Calculated properties

VSnSe4 (P-3m1), +2% uniaxial strain along [11-20] | PBE+D3(BJ) | density of states within about 0.4 eV of the Fermi level 0.487 states/eV per atom | spin polarisation near the Fermi level 70.36 % | largest spin moment on one atom 1.352 μB | energy relative to the unstrained cell 1.701 meV/atom | uniaxial stress, positive in tension 1.321 GPa
HfZr2TiO8 (I-4), +3% biaxial strain in the (001) plane, other dimensions held | r²SCAN | calculated band gap 3.63 eV
CrWVO6 (P-421m) | GGA-PBEsol | lattice constant a 4.597 Å | lattice constant c 8.738 Å | density 6.884 g/cm³ | mean distance to the nearest neighbour 1.931 Å | shortest distance from W to its first shell of neighbours 1.925 Å | longest distance from W to its first shell of neighbours 1.953 Å
AlInGa2S6 (R3), +2.4% biaxial strain in the (0001) plane, other dimensions held | GGA-PBEsol (remark: doubtful) | energy relative to the unstrained cell 14.43 meV/atom
CdZn3S3Se (P3m1) | GGA-PBEsol | lowest optical phonon at the zone centre (negative if imaginary) 37.67 cm⁻¹
Cs3BiSbCl9 (P3m1) | GGA-PBE | calculated smallest direct gap 2.878 eV
WSeO6 (Fm-3m) | GGA-PBEsol | calculated band gap 0.62 eV
Li4PCl (R-3m), +2% biaxial strain in the (0001) plane | GW (G₀W₀@PBE) | calculated band gap 1.89 eV
MnTiO3 (R3c), +3% biaxial strain in the (0001) plane | mBJ | largest spin moment on one atom 4.485 μB [experiment: unstrained MnTiO3 (R3c): ordered moment 3.9 μB (for Mn, at 2 K, by neutron diffraction)]
K2TaVO6 (Fm-3m) | GGA-PBEsol (remark: doubtful) | electron effective mass 0.40 m_e
HfNBr (Pmmn) | PBE+D3(BJ) | static dielectric constant 15.0
CuInSn2P4 (I-4) | GGA-PBEsol | lattice constant a 5.694 Å | lattice constant c 11.38 Å | density 4.856 g/cm³ | mean distance to the nearest neighbour 2.372 Å
SmMn2Si2 (I4/mmm) | PET-OMat-S (machine-learned potential) | formation energy -0.62 eV/atom
Zr2RhAuSn2 (R3m) | r²SCAN | calculated band gap 1.04 eV
B20 NiSi (P213), -1% biaxial strain in the (001) plane | GGA-PBEsol | density of states within about 0.2 eV of the Fermi level 0.347 states/eV per atom
Sn2GeSi7 (Cm), +2% biaxial strain in the (010) plane | GW (G₀W₀@PBE) | calculated smallest direct gap 0.876 eV